| crystal | symmetry | functional | volume per atom [Å³/atom] | lab value |
|---|---|---|---|---|
| MnP-type ZrTe | Pnma | HISS | 24.2 | volume 24.20 Å³/atom (293 K, diffraction) |